DFT results

According to GGA-PBE, TiHfO4 (Cmmm) has a formation energy per atom of -3.26 eV per atom. Experimentally, TiHfO4 (orthorhombic alpha-PbO2 type, disordered, Pbcn) has a formation enthalpy of -2034 kJ/mol (powder, 298 K, oxide-melt solution calorimetry with tabulated oxide enthalpies).
At the MS2 level, tetragonal CdSnS₂ (P4mm) (remark: doubtful: it includes the strain energy of another functional's geometry) shows a formation energy per atom of -0.27 eV per atom.
At the PBE+D4 level, trigonal ordered GaTe₀.₇₅Se₀.₂₅ (P3̄m1) (P3̄m1-ordered, unlike-pair fraction 17%) (remark: doubtful: it includes the strain energy of another functional's geometry) shows a formation energy per atom of -0.33 eV per atom.
According to r2SCAN meta-GGA, cubic ZrO₂ (remark: doubtful: it includes the strain energy of another functional's geometry) has a formation energy per atom of -3.75 eV per atom. Experiment gives ZrO2 (α, monoclinic, P21/c) a formation enthalpy of -263.04 kcal/mol, or -3.8022 eV/atom (single crystal, 298.15 K).
According to GGA-PBE, ZrSiO4 (F-43m) has a formation energy per atom of -3.01 eV per atom. Experimentally, ZrSiO4 (zircon, I41/amd) has a formation enthalpy of -2033.4 kJ/mol, or -3.5125 eV/atom.
According to GGA-PBEsol, trigonal Al₂Ga₂N₃As (P3m1) (remark: doubtful: it includes the strain energy of another functional's geometry) has a formation energy per atom of -0.74 eV per atom.
At the r2SCAN meta-GGA level, tetragonal SnRuSr₂O₆ (P4/mmm) (remark: doubtful: it includes the strain energy of another functional's geometry) shows a formation energy per atom of -2.26 eV per atom.
At the revPBE level, cubic Ti₂SrBaO₆ (Fm3̄m) (remark: doubtful: it includes the strain energy of another functional's geometry) shows a formation energy per atom of -2.88 eV per atom.